Simulation summary

Within LAK, Al3BN4 (Pm) is found to have a calculated direct band gap of 5.301 eV.
Experimentally, Mo (Im-3m) has a shear modulus of 117 GPa (297 K), a Young's modulus of 329 GPa (fibre), a C11 of 455 GPa (single crystal) and a C12 of 176 GPa (bcc, single crystal, 298 K). bcc Mo was studied in BLYP, where its N(E) within ~0.2 eV of EF equals 0.691 states/eV per atom, its average Fermi velocity equals 7.425 10⁵ m/s, its Voigt–Reuss–Hill shear modulus equals 98.40 GPa, its Hill-averaged Young's modulus equals 259.0 GPa, its single-crystal elastic constant C11 equals 410.0 GPa and its single-crystal elastic constant C12 equals 146.8 GPa.
When CsInI4 (P21/c) is measured, the volume is 47.41 Å³/atom (diffraction). Within PET-MAD-S 1.6 (machine-learned potential), CsInI4 (No. 65) is found to have an average volume per atom of 51.2 A^3/atom.
In experiments on Cu2As (P4/nmm), the volume is 14.21 Å³/atom (diffraction). Within r2SCAN meta-GGA, Cu2As (P4/nmm) is found to have an average volume per atom of 14.0 A^3/atom.
As measured, KAsO3 (P21/c) at ambient pressure has a volume of 17.39 Å³/atom (300 K, diffraction). KAsO3 (No. 227) (at 8 GPa) was studied in DFT (PBE), where its average volume per atom equals 12.1 A^3/atom.
Ba2TiRuO6 (No. 225) was studied in DFT-LDA, where its electronic density of states at the Fermi level N(EF) equals 0.387 states/eV per atom, its DOS spin polarization near EF equals -29.46 % and its largest atomic spin magnetic moment equals 1.212 Bohr magnetons.
Within r2SCAN meta-GGA, Sr2HfSnO6 (No. 225) is found to have a formation energy of -3.12 eV/atom.
Within r2SCAN meta-GGA, ScIn2N3 (No. 36) (-0.5% uniaxial strain parallel to [001]) is found to have a cell parameter a of 10.64 Å, a lattice parameter b of 6.140 Å, a lattice parameter c of 5.586 Å, a ρ of 5.762 g/cm3, an average nearest-neighbour interatomic distance of 2.123 Å and a distance from indium to the closest atom in its first coordination shell of 2.163 Å.
Within rigid-ion Morse (force field), ordered Zr0.25Ti0.75O2 (No. 115) ((001) in-plane biaxial strain of +1.2%) is found to have a total energy per atom referenced to zero strain of 3.702 meV/atom and a mean biaxial stress (tension positive) of 4.005 GPa.
IrNi2Cu2Al5 (No. 8) ((001) in-plane biaxial strain of +2%) was studied in vdW-DF-cx, where its N(E) within ~0.2 eV of EF equals 0.367 states/eV per atom.
Within LDA (VWN), CdCoO2 (No. 166) is found to have an average Fermi velocity of 1.022 10⁵ m/s, a DOS spin polarization near EF of -97.68 % and a largest atomic spin magnetic moment of 2.546 Bohr magnetons.
In2NAs (P3m1) (-1.5% biaxial strain in the (10-10) plane) was studied in DFT (PBEsol), where its N(E) within ~0.2 eV of EF equals 0.181 states/eV per atom, its total energy per atom referenced to zero strain equals 3.874 meV/atom and its mean biaxial stress (tension positive) equals -1.850 GPa.
2H-SiC (wurtzite-type initial configuration) was studied in PET-MAD-S 1.6 (machine-learned potential) (remark: doubtful: it includes the strain energy of another functional's geometry), where its relative energy E_rel (reference: R3m structure) equals -859.6 meV/atom.
ordered KSnP0.5Sb0.5 (No. 156) was studied in rev-vdW-DF2, where its calculated direct band gap equals 0.309 eV.
In the lab, Ba2CaWO6 (I4/m) shows an optical gap of 3.6 eV (at room temperature, from the onset of optical absorption). Within MS2, Ba2CaWO6 (No. 87) is found to have a calculated direct band gap of 3.095 eV.
Hf3Co4Ni2Si6 (C2/m) was studied in PET-OMat-S (machine-learned potential), where its lowest optical-branch frequency at the BZ center (negative for an imaginary mode) equals 87.44 cm⁻¹.
In experiments on Fe (Im-3m), the bulk modulus is 165 GPa. Fe (No. 225) was studied in MACE-MPA-0 (machine-learned potential), where its B0 equals 63 GPa.
ordered Mg0.75Zn0.25Se (No. 187) was studied in PW91, where its average volume per atom equals 24.6 A^3/atom.
Within PBE+D3(BJ), In2SbBi (No. 99) (at 1.5 GPa) is found to have a ΔV/V0 of -3.320 %.
CrNiTe2 (No. 164) was studied in SevenNet-l3i5 (machine-learned potential), where its lowest optical-branch frequency at the BZ center (negative for an imaginary mode) equals 86.60 cm⁻¹.
Hf3Mo2WC3N3 (No. 157) ((0001) in-plane biaxial strain of +2%) was studied in DFT (PBEsol), where its N(E) within ~0.4 eV of EF equals 0.378 states/eV per atom, its total energy per atom referenced to zero strain equals 18.12 meV/atom and its mean biaxial stress (tension positive) equals 12.96 GPa.
Within rSCAN, ZrTaC2 (No. 123) is found to have a N(E) within ~0.2 eV of EF of 0.268 states/eV per atom and an average Fermi velocity of 7.949 10⁵ m/s.
Hf4Pt3NiGe4 (No. 160) was studied in r2SCAN meta-GGA, where its average volume per atom equals 18.5 A^3/atom.
Within DFT-LDA, ScGe2SbTe5 (No. 156) (remark: doubtful: the gap is so narrow that the bands may be inverted) is found to have a hole effective mass mh* harmonically averaged over directions of 0.086 m_e.
ordered Ge0.875Si0.125 (No. 156) ((0001) in-plane biaxial strain of -0.5%) was studied in r2SCAN meta-GGA, where its calculated band gap equals 0.22 eV.
When TaC (Fm-3m) is measured, the volume is 11.04 Å³/atom (diffraction). Within DFT (PBE), TaC (No. 189) is found to have an average volume per atom of 12.2 A^3/atom.
Within DFT-LDA, Ga3P2Sb (No. 156) (cell parameters taken from In3P2Sb) (remark: doubtful: the k-mesh, or the interpolation on it, may be too coarse) is found to have a Voigt–Reuss–Hill shear modulus of 23.52 GPa, a Hill-averaged Young's modulus of 51.59 GPa, a single-crystal elastic constant C11 of 51.85 GPa, a single-crystal elastic constant C12 of 14.77 GPa, a VRH Poisson's ratio of 0.097 and a polycrystalline P-wave velocity of 3.658 km s⁻¹.
HfZrTiSiO8 (P2) was studied in r2SCAN meta-GGA, where its average volume per atom equals 11.9 A^3/atom.
CoNi3W8 (Pm-3m) was studied in DFT (PBEsol), where its N(E) within ~0.4 eV of EF equals 1.171 states/eV per atom, its DOS spin polarization near EF equals -10.16 % and its largest atomic spin magnetic moment equals 0.964 Bohr magnetons.
PtPdNi2Ge4 (No. 6) (-2% uniaxial strain parallel to [001]) was studied in DFT (PBE), where its cell parameter a equals 5.641 Å, its lattice parameter b equals 3.637 Å, its lattice parameter c equals 5.945 Å, its ρ equals 9.661 g/cm3, its average nearest-neighbour interatomic distance equals 2.440 Å and its distance from nickel to the closest atom in its first coordination shell equals 2.444 Å.
Co2Cu3 (No. 166) was studied in SevenNet-l3i5 (machine-learned potential), where its single-crystal elastic constant C44 equals 40.74 GPa, its VRH Poisson's ratio equals 0.380, its polycrystalline P-wave velocity equals 5.279 km s⁻¹, its shear sound speed (polycrystalline) equals 2.321 km s⁻¹ and its θD from the mean sound velocity equals 345.5 K.
Within DFT (PBE), ordered InTe0.6S0.4 (No. 139) is found to have a calculated band gap of 0.00 eV.